Computed values

Formula; Space group; Case; Functional; Remark; Theoretical minimum direct band gap [eV]; experiment
YNbO4; P-4m2; pressure: 8 GPa; PBE; -; 2.155; YNbO4 (monoclinic fergusonite, C2/c) at ambient pressure: band gap 4.55 eV (powder, UV-vis diffuse reflectance)
AlB3N3P; Imm2; -; HSE06@PBE; -; 3.063; -
Na3As-type Na3P; -; -; r²SCAN+rVV10; -; 1.018; -
GaScBN3; P3m1; in the GaAlBN3 lattice; PBE0; -; 4.486; -
Al4P2AsSb; Pmm2; -; GW (G₀W₀@PBE); doubtful: the step to a band edge, which was taken from another method's bands, may not hold here; 1.626; -
B3 AlAs; -; (001) biaxial strain, ε = -3%; PBE0@PBE; -; 3.354; unstrained AlAs (F-43m): smallest direct gap 2.9 eV (300 K)
RbBe2BO3F2; R32; (0001) biaxial strain, ε = -3.6%; PBE0@PBE; -; 8.380; unstrained RbBe2BO3F2 (R32): optical gap 7.75 eV (UV absorption edge)
GaS; -; ultrathin sheet; PW91; -; 2.866; -
LiBaBi; P-62m; -1% uniaxial strain along [0001]; HSE06@PBE; -; 0.984; -
SiGe; Cm; under +1.5% shear between [010] and [001]; GFN1-xTB (tight binding); -; 0.682; -
Ge3Si5; P3m1; -; GFN1-xTB (tight binding); -; 0.809; -
GeBi3SbTe7; P3m1; -1.5% biaxial strain in the (0001) plane; PBE; -; 0.465; -
ZrSe2; P4_2/nmc; -; HSE06@PBE; -; 1.498; ZrSe2 (P-3m1): smallest direct gap 1.61 eV
ZrTi3O8; P1; (001) biaxial strain, ε = +1%; PBEsol; -; 2.648; -
In6P3As2Sb; P3m1; -; PBE0; -; 0.411; -
Hf2ZrGeO8; P2; -; HSE06; -; 5.568; -
InSc5N6; P-3m1; -; PBE; -; 1.244; -
orthorhombic tridymite (SiO2); C222_1; -; SCAN; -; 6.173; SiO2 (P42/mnm): optical gap 8.75 eV (single crystal, 290 K, optical absorption threshold)
cubic perovskite BaZrO3; -; +2.4% axial strain in the [111] direction; PBE0@PBE; -; 5.862; unstrained BaZrO3 (cubic perovskite, Pm-3m): smallest direct gap 5.3 eV (Γ-Γ)
GeSi3; P-4m2; (100) biaxial strain, ε = -3%; B3LYP; -; 1.380; -
TiBr2; -; ultrathin sheet; HSE06; -; 0.919; -
B2NAs; P-4m2; -; r2SCAN; -; 0.155; -
Ga3Al2As3Sb2; I-4m2; +1.5% uniaxial strain along [110], other dimensions held; mBJ; -; 0.876; -
GeBi3InTe7; P3m1; pressure: 2 GPa; HSE06@PBE; -; 0.790; -
CdHgBr2I2; P-4m2; -; HSE06@PBE; -; 2.128; -
Ruddlesden–Popper KLaTiO4; -; biaxially strained by +1.6% in the (001) plane, cell otherwise fixed; r2SCAN; -; 2.951; unstrained KLaTiO4 (P4/nmm): band gap 4.09 eV (powder)
SrHfO3; P4mm; -; GW (G₀W₀@LDA); -; 6.134; SrHfO3 (Pnma): band gap 6.1 eV (film, spectroscopic ellipsometry)
Cs2TeCl6; Fm-3m; -; HSE06@PBE; -; 3.524; -
Ga2TeSe; P-3m1; -; PBE+D3; -; 0.381; GaTe0.5Se0.5 (alloy, monoclinic, C2/m): band gap 1.8 eV (nanostructure, photoluminescence)
2H-MoTe2; -; pressure: 1 GPa; GW (G₀W₀@PBE); -; 1.371; MoTe2 (P63/mmc) at ambient pressure: smallest direct gap 1.06 eV (spectroscopic ellipsometry)
cubic WO3; -; (001) biaxial strain, ε = +1.5%; GW (G₀W₀@PBEsol); -; 2.082; unstrained WO3 (P21/c): smallest direct gap 3.5 eV (direct optical gap, photoelectrochemical)
h-BN; -; -1.6% axial strain in the [1-100] direction; non-SCC DFTB+LJ (tight binding); doubtful: the k-points may have missed a band edge, or a crossing of bands; 3.415; BN (hexagonal (layered), P63/mmc): smallest direct gap 6.42 eV (film, 300 K, photocurrent excitation spectroscopy)